When orthorhombic TiGeSi (Fdd2, No. 43) is calculated with DFT-PBEsol, the volume is 14.7 Å³/atom.
We ran DFT-PBEsol on In2AlSb3 (Cm) (Cm order with 39% unlike pairs) and found that its volume is 32.7 Å³/atom.
We ran DFT-PBEsol on cubic perovskite NbSrO3 ((001) in-plane biaxial strain of -1.5%) and found that its volume is 12.8 Å³/atom. In experiments on unstrained NbSrO3 (Pnma), the volume is 13.07 Å³/atom (diffraction).
We ran DFT-PBE on hexagonal NiRu3 (P-6m2, No. 187) and found that its volume is 13.2 Å³/atom.
When monoclinic Nb4TiZrN6 (C2, No. 5) (at 6 GPa) is calculated with PET-OMat-S (machine-learned potential), the volume is 10.8 Å³/atom.
We ran DFT (LDA) on Na3AgO (Pm-3m) (-0.8% biaxial strain in the (001) plane) and found that its volume is 17.9 Å³/atom.
We ran DFT (LDA) on K2Se3 (Cmc21) (-1% biaxial strain in the (010) plane) and found that its volume is 27.0 Å³/atom. Experimentally, unstrained K2Se3 (Cmc21) has a volume of 30.89 Å³/atom (diffraction).
When baddeleyite-type TiO2 (P21/c) is calculated with PET-OMat-S+D3(BJ) (machine-learned potential), the volume is 9.7 Å³/atom. In the lab, TiO2 (P21/c) shows a volume of 8.68 Å³/atom (diffraction).
We ran rev-vdW-DF2 on Ge2As2Te5 (P-3m1) (+1.6% biaxial strain in the (0001) plane) and found that its volume is 28.0 Å³/atom.
When trigonal TiSrI2 (P-3m1, No. 164) is calculated with DFT-PBEsol, the volume is 27.5 Å³/atom.
We ran DFT-PBEsol on orthorhombic GeO2 (Ima2, No. 46) and found that its volume is 19.2 Å³/atom. As measured, GeO2 (P42/mnm) has a volume of 9.26 Å³/atom (diffraction).
We ran SevenNet-0 (machine-learned potential) on tetragonal RuZrSr2O6 (P4/mmm, No. 123) and found that its volume is 13.8 Å³/atom.
When cubic Cr (Im-3m, No. 229) is calculated with PET-MAD-S 1.6 (machine-learned potential), the volume is 11.4 Å³/atom. Experiment gives it a volume of 11.99 Å³/atom (diffraction).
We ran DFT-r2SCAN on hexagonal AlTi3C2 (P63/mmc, No. 194) and found that its volume is 12.7 Å³/atom.
When monoclinic W2AlHgO8 (C2/c, No. 15) is calculated with DFT-PBEsol, the volume is 11.5 Å³/atom.
When tetragonal CoRu2Mo (P4/mmm, No. 123) is calculated with DFT-PBEsol, the volume is 13.0 Å³/atom.
We ran PBEsol+D3(BJ) on tetragonal InLiO2 ((001) in-plane biaxial strain of -3%) and found that its volume is 10.5 Å³/atom.
We ran DFT (LDA) on cubic NbZrBaNaO6 (F-43m, No. 216) and found that its volume is 13.3 Å³/atom.
We ran DFT-PBEsol on orthorhombic TiSiO4 (Cmmm, No. 65) (ε_[001] = +4.5%, uniaxial) and found that its volume is 9.3 Å³/atom.
When calcite-type ScBO3 (R-3c, No. 167) is calculated with DFT (LDA), the volume is 9.7 Å³/atom. In experiments on it, the volume is 9.93 Å³/atom (diffraction).
We ran PBE+D3(BJ) on kochkarite (Bi4PbTe7) and found that its volume is 33.6 Å³/atom.
When orthorhombic AlGaIn2Sb4 (Pmm2, No. 25) is calculated with DFT-PBE, the volume is 33.2 Å³/atom.
When tetragonal Ge4SSe3 (P4/mmm, No. 123) is calculated with DFT-PBEsol, the volume is 20.9 Å³/atom.
When cubic Ru (Fm-3m, No. 225) is calculated with WC, the volume is 13.5 Å³/atom. Experimentally, Ru (P63/mmc) has a volume of 13.57 Å³/atom (diffraction).